First-principles data

Crystal & Symmetry & Case & Functional & Remark & Calculated band gap [eV] & lab value \\
\hline
C2ClNO & P-1 & at 1 GPa & N12-SX & - & 4.94 & - \\
Ga$_2$TeS & P-3m1 & P-3m1 configuration, 17% heteroatomic pairs & r2SCAN meta-GGA & - & 0.25 & - \\
PbZnSe$_2$ & P4/mmm & - & PBEsol+D3(BJ) & - & 0.00 & - \\
VNbWRu$_3$ & P4mm & biaxially strained by -1.6% in the (001) plane & r2SCAN meta-GGA & - & 0.00 & - \\
NbSe2 & Pa-3 & - & HSE06+D3(BJ) & - & 0.00 & NbSe2 (P63/mmc): band gap 0 eV (a metal, no gap) \\
IrPdGe & P4/nmm & - & r2SCAN+rVV10 & - & 0.00 & - \\
In$_2$AlBN$_4$ & P-6m2 & - & HSE06 hybrid DFT & doubtful & 0.71 & - \\
CsCl-type AgLa & Pm-3m & - & DFT (PBEsol) & - & 0.00 & band gap 0 eV (a metal, no gap) \\
SeOCl2 & Pca21 & - & Hartree-Fock & - & 11.82 & - \\
LaYMnRh$_2$ & Pmmm & - & r2SCAN meta-GGA & - & 0.00 & - \\
Y4N2STeSe & P1 & - & HSE06 hybrid DFT & - & 1.84 & - \\
Sn2Te3 & P1 & - & sX-LDA & - & 0.45 & - \\